How well do first-principles methods describe SmScGe (I4/mmm)?

Net moment. Calculations give 2.016 μB/atom with r2SCAN, 2.002 μB/atom with HSE06 and 2.017 μB/atom with PBEsol. Measurements give 0.06667 μB (saturation moment per atom, approximate).